HSE06 hybrid DFT run on Zn4Mg2SSe5 (space group #156), Al incorporated on the Zn sublattice (site 4 of 4), 6.25% Al doping finished: calculated widest gap near the Fermi level = 2.474 eV, calculated gap between filled and empty levels = 0.000 eV
HSE06 hybrid DFT run on Si2N2O (space group Cmc21), Sn substituting for Si, 1 in 16 finished: calculated widest gap near the Fermi level = 5.619 eV, calculated gap between filled and empty levels = 5.619 eV
HSE06 hybrid DFT run on GaAgSeTe (space group #24), Cu incorporated on the Ag sublattice, 12.5% Cu doping finished: calculated widest gap near the Fermi level = 1.261 eV, calculated gap between filled and empty levels = 1.261 eV
HSE06+D3 run on Be2Cl3I (space group #8) finished: calculated widest gap near the Fermi level = 6.563 eV, calculated gap between filled and empty levels = 6.563 eV
r2SCAN meta-GGA run on potassium pentaselenide (space group #12) finished: calculated widest gap near the Fermi level = 0.979 eV, calculated gap between filled and empty levels = 0.979 eV
DD-RSH-CAM run on Al2In2P3As (space group #42), neutral antisite Al on the In sublattice, 32-atom supercell finished: calculated widest gap near the Fermi level = 2.106 eV, calculated gap between filled and empty levels = 2.106 eV
HSE06 hybrid DFT run on delafossite CuScO2 (space group #166), Ta incorporated on the Cu sublattice, 1 of 7 replaced finished: calculated widest gap near the Fermi level = 1.341 eV, calculated gap between filled and empty levels = 1.341 eV, net spin moment of the cell = 2 μB, largest spin moment on one atom = 0.613 μB [measured: undoped CuScO2 (3-layer polytype, R-3m): optical gap 3.88 eV (powder, UV-vis absorption spectra)]
PBEsol+U run on hafnium tungstate (space group #164), Ta incorporated on the W sublattice, 1 of 6 replaced finished: calculated widest gap near the Fermi level = 3.632 eV, calculated gap between filled and empty levels = 0.000 eV